Simulation summary

Formula; Symmetry; Case; Method; Remark; Result; observed
Sc6Co3AsP2; C2, #5; -; r²SCAN; -; mean atomic volume 16.7 A^3/atom; -
B4P3As; P3m1, #156; shear strain of +3.6% between the [11-20] and [1-100] directions; GGA-PBEsol; -; "average nearest-neighbour interatomic distance 1.962 Å; shortest B–neighbor distance in the first coordination shell 1.954 Å; maximum first-shell bond length around boron 2.084 Å"; -
CaNiGa6; P4/mmm, #123; -; HSE; -; mean atomic volume 17.9 A^3/atom; -
CaMn2O3; Cmmm; -; HSE; -; formation energy -1.97 eV/atom; -
4Hc-TaSe2; P63mc; +2.25% shear strain between [11-20] and [0001]; BEEF-vdW; -; "electronic density of states near the Fermi level (within about 0.4 eV) 0.660 states/eV per atom; strain energy 0.139 meV per atom; shear stress τ 0.078 GPa"; -
CsMnBr3; Pm-3m, #221; -; r²SCAN; -; mean atomic volume 31.3 A^3/atom; CsMnBr3 (P63/mmc): volume 32.76 Å³/atom (diffraction)
Th4N2As2SO; C222; -; MACE-MPA-0 (machine-learned potential); -; formation energy -1.78 eV/atom; -
InSnO3; P-31m, #162; -2.4% biaxial strain in (0001), no Poisson relaxation; HSE12; -; calculated bandgap energy 2.98 eV; -
SrNb2O6; P-31m; -; GGA-PBEsol; -; electron effective mass 1.48 m_0; -
ordered Zr0.5Ti0.5Se2; P2/m, #10; -; r2SCAN+rVV10; -; formation energy -1.42 eV/atom; -
antiperovskite Sc3InN; Pm-3m, #221; pressure: 6 GPa; r²SCAN; -; mean atomic volume 16.9 A^3/atom; Sc3InN (Pm-3m) at ambient pressure: volume 17.60 Å³/atom (diffraction)
CuZn2P2O8; P-1; -1.2% biaxial strain in the (100) plane; HSE; -; net spin moment 0.08 Bohr magnetons per atom; -
TlNbF8; Amm2, #38; -; WC; -; formation energy -2.58 eV/atom; -
In2Se5; Cc, #9; uniaxially strained by -3% along [100]; LDA; -; harmonic mean of the directional hole effective masses 1.017 m_0; -
Co6Mg3Al2Si; Immm; at 4.5 GPa; AM05; -; electronic density of states near the Fermi level (within about 0.4 eV) 0.650 states/eV per atom; -
Ir4Fe; C2/m; at 8 GPa; CHGNet 0.3.0 (machine-learned potential); -; mean atomic volume 13.5 A^3/atom; -
AsInPbCl6; P312, #149; in the unit cell of ScInPbCl6; HSE; -; "average nearest-neighbour interatomic distance 2.633 Å; average distance from the As site to its 6 nearest neighbors 2.507 Å"; -
Y3NbO7; Pnma; -; HSE; -; Debye temperature from elastic constants 539.5 K; -
PdGeTe4; P2/m, #10; -; r2SCAN+D3(BJ); -; electronic density of states near the Fermi level (within about 0.2 eV) 0.487 states/eV per atom; -
CdTaNi2; P4/mmm, #123; -; GGA-PBEsol; -; "electronic density of states near the Fermi level (within about 0.2 eV) 0.505 states/eV per atom; average electron speed at the Fermi level 4.037 10⁵ m/s; arithmetic mean of the Voigt and Reuss shear moduli 57.03 GPa; isotropic Young's modulus in the Voigt–Reuss–Hill (VRH) scheme 151.8 GPa; elastic stiffness c11 215.8 GPa; elastic stiffness c12 152.2 GPa"; -
chalcopyrite CuGaTe2; -; uniaxially strained by +3% along [100]; PBE0; -; calculated direct band gap 1.840 eV; unstrained CuGaTe2 (chalcopyrite, I-42d): band gap 1.23 eV
Sb2AsTe; R-3m, #166; in the unit cell of Bi2AsTe; HSE; -; calculated bandgap energy 0.00 eV; -
Mg2AgO6I; R3, #146; 88% unlike-species pairs, R3 ordering; SevenNet-0 (machine-learned potential); -; "arithmetic mean of the Voigt and Reuss shear moduli 34.41 GPa; isotropic Young's modulus in the Voigt–Reuss–Hill (VRH) scheme 92.66 GPa; elastic stiffness c11 193.3 GPa; elastic stiffness c12 91.35 GPa; elastic stiffness c13 54.92 GPa; elastic stiffness c33 140.2 GPa"; -
Ti4CoHg3; P4/mmm; -; r²SCAN; doubtful: the cell is unstable against strain in DFT; B_0 121 GPa; -